Calculations on rhombohedral CdHgSTe (R3m, #160) with Stillinger-Weber (force field) yield an arithmetic mean of the Voigt and Reuss shear moduli of 20.70 GPa, a Hill-averaged Young's modulus of 54.71 GPa, an elastic stiffness coefficient c$_{11}$ of 79.93 GPa, an elastic stiffness coefficient c$_{12}$ of 38.37 GPa, an elastic stiffness coefficient c$_{13}$ of 34.37 GPa and an elastic stiffness coefficient c$_{33}$ of 85.61 GPa.
With LDA, we obtain for tetragonal BaO (P4/nmm, #129) a theoretical lowest direct bandgap of 3.377 eV. As measured, BaO (NaCl type, Fm-3m) has a smallest direct gap of 3.98 eV (single crystal, 2 K, direct gap at X point).
Calculations on hexagonal BaFe$_{2}$O$_{4}$ (P6$_{3}$22, #182) with PBEsol yield an E$_{form}$ of -1.88 eV atom⁻¹.
With r2SCAN, we obtain for α-AuTi$_{3}$ a V/N of 16.7 Å3/atom. As measured, it has a volume of 17.83 Å³/atom (diffraction).
Calculations on tetragonal BaLiAgGeSe$_{4}$ (I$\bar{4}$, #82) (ε_[001] = +2%, uniaxial) with WC yield an E$_{strained}$ − E$_{unstrained}$ of 0.936 meV/atom and a longitudinal stress in uniaxial tension (+) or compression (−) of 0.553 GPa.
Calculations on orthorhombic HfTiV$_{2}$O$_{8}$ (C222, #21) (at the lattice parameters of HfTiZr$_{2}$O$_{8}$) with PBEsol yield a theoretical bandgap energy of 0.00 eV.
Calculations on a nanosheet of GeBiInTe$_{4}$ with rev-vdW-DF2 yield a near-Fermi-level density of states (DOS, window half-width ≈ 0.2 eV) of 0.316 states/eV per atom.
With MACE-MPA-0+D3(BJ) (machine-learned potential), we obtain for cubic ZrSiO$_{4}$ (F$\bar{4}$3m, #216) a V/N of 24.0 Å3/atom. Experiment gives ZrSiO4 (I41/amd) a volume of 10.88 Å³/atom (diffraction).
Calculations on hawleyite (CdS) with PBE (remark: doubtful) yield a static dielectric constant of 10.4. When CdS (P63mc) is measured, the static permittivity is 9.02 (single crystal, 300 K, component for shear acoustic mode).
Calculations on monoclinic BiSb$_{3}$SeTe$_{5}$ (Cm, #8) (-1% biaxial strain parallel to (001)) with PET-MAD-S 1.6+D3(BJ) (machine-learned potential) yield a V/N of 32.1 Å3/atom.
With r2SCAN, we obtain for tetragonal CeCdCuO$_{4}$ (I4mm, #107) (ε_[110] = +1.5%, uniaxial) a near-Fermi-level density of states (DOS, window half-width ≈ 0.2 eV) of 0.123 states/eV per atom, an E$_{strained}$ − E$_{unstrained}$ of 2.293 meV/atom and a longitudinal stress in uniaxial tension (+) or compression (−) of 4.151 GPa.
With r2SCAN+rVV10, we obtain for tetragonal GeSn$_{2}$N$_{4}$ (I$\bar{4}$2d, #122) (at 8 GPa) a theoretical bandgap energy of 1.78 eV.
Calculations on orthorhombic CoMnAs$_{2}$ (Pmn2$_{1}$, #31) (at 8 GPa) with LDA yield a magnetic moment of 0.24 μ_B/atom.
With HSE06, we obtain for B1 YN a theoretical bandgap energy of 1.12 eV. Experiment gives it a band gap of 1.5 eV.
Calculations on rhombohedral Pb$_{2}$SSe (R$\bar{3}$m, #166) (at 2 GPa) with PBEsol yield a relative volume change of -3.217 %.
With RPBE, we obtain for ordered Ba0.5Sr0.5HfO3 (P4/mmm) (ε_[110] = +2%, uniaxial) (remark: doubtful) a directionally averaged hole effective mass (harmonic mean) of 1.334 mₑ.
Calculations on hexagonal BiVC$_{2}$ (P6$_{3}$mc, #186) (-2.4% biaxial strain parallel to (0001)) with PBE yield a theoretical bandgap energy of 0.17 eV.
With PBEsol, we obtain for cubic In$_{3}$GaSb$_{4}$ (P$\bar{4}$3m, #215) a V/N of 33.1 Å3/atom.
Calculations on α-cristobalite GeO$_{2}$ with MACE-MPA-0 (machine-learned potential) yield a compression modulus of 18 GPa. Measurements on GeO2 (argutite, P42/mnm) find a bulk modulus of 258 GPa (isothermal).
Calculations on tetragonal Fe$_{5}$Co$_{2}$MnNi$_{2}$ (P4/mmm, #123) (uniaxially strained by -3% along [100], zero transverse strain) with PBEsol yield an average nearest-neighbor distance of 2.392 angstrom, a shortest Mn nearest-neighbour distance of 2.397 angstrom and a longest Mn–neighbour distance in the first coordination sphere of 2.849 angstrom.
With PBE, we obtain for monoclinic YInGa$_{2}$Al$_{2}$P$_{6}$ (Cm, #8) (-2.4% biaxial strain parallel to (010)) a theoretical bandgap energy of 1.25 eV.
With TPSS, we obtain for AlAs an E$_{form}$ of -0.49 eV atom⁻¹. As measured, it has a formation enthalpy of -27.8 kcal/mol, or -0.603 eV/atom (298 K).
Calculations on n = 2 Ruddlesden–Popper Sr$_{3}$Ti$_{2}$O$_{7}$ (+2% biaxial strain parallel to (001)) with r2SCAN yield a directionally averaged hole effective mass (harmonic mean) of 1.473 mₑ.
Calculations on YRu3Si2 (P6/mmm) (-2% biaxial strain in the (0001) plane) with PBEsol yield a theoretical bandgap energy of 0.00 eV.